Computed values

Calculations on honeycomb Na2IrO3 with r²SCAN+D3 yield an a of 5.450 Å, a b-axis length of 9.417 Å, a c lattice constant of 5.500 Å and a lattice angle β of 109.65 deg. In the lab, it shows a = 5.427, b = 9.395, c = 5.614 Å (monoclinic honeycomb, single crystal, x-ray diffraction, on the paper's own axes).
With MS2, we obtain for K2B4O7 (P-1) a volume of 11.9 Å^3/atom. Measurements on it find a volume of 11.92 Å³/atom (diffraction).
Calculations on pyrite-type OsSe2 with PBEsol yield an a of 5.938 Å. Experimentally, it has a = 5.945 Å (pyrite type).
With PBE0, we obtain for BaCuTeF (P4/nmm) a volume of 23.2 Å^3/atom.